Q: What does PBEsol+D3(BJ) give for a nitrogen atom occupying an oxygen lattice site (N_O) in alpha-AgGaO2 (1/14 substitution) (remark: doubtful: the moment doesn't fit the electron count, so bands are partly filled on this k-mesh)?
A: The theoretical width of the largest electronic gap close to E_F is 0.678 eV and the theoretical energy separation between the highest filled and lowest empty states is 0.000 eV.
When undoped AgGaO2 (3-layer polytype, R-3m) is measured, the band gap is 2.5 eV (powder, diffuse reflectance).

Q: What does PET-MAD-S 1.6 (machine-learned potential) give for ordered Mg5Al0.5In1.5 (No. 8)?
A: The Debye temperature from elastic constants is 313.5 K.